DFT results

| compound | space group | case | method | remark | result | expt. |
|---|---|---|---|---|---|---|
| orthorhombic Li2FeBr4 | Cmmm, no. 65 | neutral V_Br (4-fold site), periodic cell with 28 atoms | HISS | doubtful | computed largest energy gap near the Fermi level 2.993 eV | - |
| Mn8N | Fm-3m | O substituting for N, 1 in 4 | PBEsol+DMFT | - | largest local d moment surviving at long times in the paramagnet 3.201 μ_B; max. d-shell μ_inst 3.468 μ_B | - |
| rhombohedral Ti2CAs | R-3m, no. 166 | (11-20) facet, slab thickness = 7.9 Å | HSE06 | - | E_vac − EF 4.27 eV | - |
| Ni3Pt3Al2 | Fmmm | - | HSE06 | doubtful: the cell isn't fully relaxed | ΔHf -0.79 eV per atom | - |
| argyrodite Li6PO5Cl | - | neutral V_Li, periodic cell with 52 atoms | GW (G₀W₀@r2SCAN) | - | computed largest energy gap near the Fermi level 5.184 eV; computed energy separation between the highest filled and lowest empty states 3.134 eV | - |
| GaAlS3 | Pnma | - | PET-OMat-S (machine-learned potential) | - | atomic volume 21.5 A^3/atom | - |
| tetragonal Rh3Si | I4/mcm, no. 140 | (101) facet, slab thickness = 4.3 Å | HSEsol | - | density of electronic states g(E) within roughly 0.2 eV on either side of the Fermi level 0.715 states/eV per atom | - |
| monoclinic Hf6C3N2O | C2/m, no. 12 | (100) facet, slab thickness = 20.5 Å | PBEsol | - | E_vac − EF 2.63 eV | - |
| trigonal Cd2ZnSSe2 | P3m1, no. 156 | neutral V_Se (site 2 of 4), 36-atom simulation cell, with respect to the elemental phases | BEEF-vdW | doubtful: it includes the strain energy of another functional's geometry | formation enthalpy 1.47 eV | - |
| ReMo2WB8 | Pm | - | RPA@r2SCAN | - | alloy formation enthalpy from the R3m parent compounds MoWB4 and ReMoB4 -3.295 meV/atom | - |
| full-Heusler HfNi2Sn | - | - | PET-OMat-S (machine-learned potential) | - | atomic volume 15.4 A^3/atom | volume 15.19 Å³/atom (diffraction) |
| monoclinic V2CdBr6 | C2/m, no. 12 | 2D sheet, 2L | PBEsol+DMFT | not the ground state | largest local d moment surviving at long times in the paramagnet 2.994 μ_B; max. d-shell μ_inst 3.077 μ_B | - |
| monoclinic PtS2O8 | C2/m, no. 12 | neutral Cu_i, periodic cell with 33 atoms | PBEsol | - | total spin magnetic moment of the cell 1 μ_B; largest local magnetic moment (spin contribution) 0.591 μ_B | - |
| hexagonal Hf2As | P-62m, no. 189 | - | r2SCAN+SOC | - | density of electronic states g(E) within roughly 0.2 eV on either side of the Fermi level 0.727 states/eV per atom | - |
| CoPd | - | (0001)-oriented film, t_film ≈ 8 Å, surface ∥ parent {111}_cubic, outermost Pd → Pt | rMS-RPBEl | - | density of electronic states g(E) within roughly 0.2 eV on either side of the Fermi level 0.669 states/eV per atom; degree of spin polarisation around EF -48.41 %; largest local magnetic moment (spin contribution) 2.043 μ_B | - |
| triclinic Cs4IrS3O | P1, no. 1 | - | SevenNet-0 (machine-learned potential) | not the ground state | atomic volume 33.9 A^3/atom | - |
| MgMnBi2S4Cl2 | C2/m | neutral Cl vacancy, 30-atom cell | PBEsol | not the ground state | total spin magnetic moment of the cell 14.05 μ_B; largest local magnetic moment (spin contribution) 4.136 μ_B | - |
| orthorhombic Nb2CuSi2 | Immm, no. 71 | (010) facet, slab thickness = 12.9 Å | r2SCAN+SOC | - | E_vac − EF 4.48 eV | - |
| tetragonal Hf4Fe | I4/m, no. 87 | (100) facet, slab thickness = 7.7 Å | PBEsol | - | density of electronic states g(E) within roughly 0.2 eV on either side of the Fermi level 1.266 states/eV per atom; largest local magnetic moment (spin contribution) 0.000 μ_B | - |
| orthorhombic MnV4PtC2 | Immm, no. 71 | - | r2SCAN | - | crystal density 8.973 g cm⁻³; average distance from each atom to its closest neighbor 2.146 Å; a-axis lattice constant 3.067 Å; lattice constant b 5.369 Å; cell length c 10.74 Å; mean V–neighbor distance (2 nearest neighbors) 2.075 Å | - |
| ZrTiCoPd | - | (110)-oriented film, film thickness ~8 Å, plane indexed on the ordered lattice, Ir replacing the outermost Co atoms | LDA | - | density of electronic states g(E) within roughly 0.2 eV on either side of the Fermi level 0.861 states/eV per atom | - |
| RhNi2Zn3 | P4/mmm | (101) surface, 5.5 Å film | AM05 | - | density of electronic states g(E) within roughly 0.2 eV on either side of the Fermi level 0.723 states/eV per atom | - |
| hexagonal Ca2Zn3Al | P63/mmc, no. 194 | (10-10) facet, slab thickness = 14.5 Å | TM | doubtful: it includes the strain energy of another functional's geometry | surface energy per unit area 1.01 J/m² | - |
| monoclinic MgZn5STe3Se2 | Pm, no. 6 | - | SevenNet-l3i5+D3(BJ) (machine-learned potential) | - | ΔHf -0.62 eV per atom | - |
| trigonal ordered Sn0.1875Ge0.6875Si0.125 | P3m1, no. 156 | neutral Sn_Ge (site 3 of 11), periodic cell with 48 atoms | r2SCAN | - | average outward relaxation of the first-neighbor shell around the defect 0.135 Å; maximum host-atom displacement 0.175 Å | - |
| monoclinic Tl5HgNb2S8 | C2, no. 5 | middle dopant pair | HSE06 | - | computed largest energy gap near the Fermi level 1.983 eV; computed energy separation between the highest filled and lowest empty states 1.983 eV | - |
| cubic Cs2MnCl6 | Fm-3m, no. 225 | neutral Mn_i, periodic cell with 36 atoms | DSH | doubtful | computed largest energy gap near the Fermi level 3.155 eV | - |
| tetragonal MoPtNi2 | I4/mmm, no. 139 | - | r2SCAN | - | a-axis lattice constant 3.743 Å; cell length c 7.344 Å | - |
| trigonal ordered Hf0.5Ti0.5SSe | P3m1, no. 156 | Te_S (site 2 of 4), on 1 of 12 sublattice sites | PET-OMat-S+D3(BJ) (machine-learned potential) | - | substitutional energy 1.50 eV | - |
| hexagonal CaPdO3 | P6322, no. 182 | - | r2SCAN | - | computed electronic band gap 1.99 eV | - |
| orthorhombic Pb4SnTe5 | Immm, no. 71 | (100) facet, slab thickness = 9.1 Å | PBEsol | - | ionization potential (IP) 4.59 eV | - |
| Pt2NiCuAl2 | R3m | neutral Al vacancy (site 1 of 2), 24-atom cell | r2SCAN | - | density of electronic states g(E) within roughly 0.4 eV on either side of the Fermi level 0.572 states/eV per atom | - |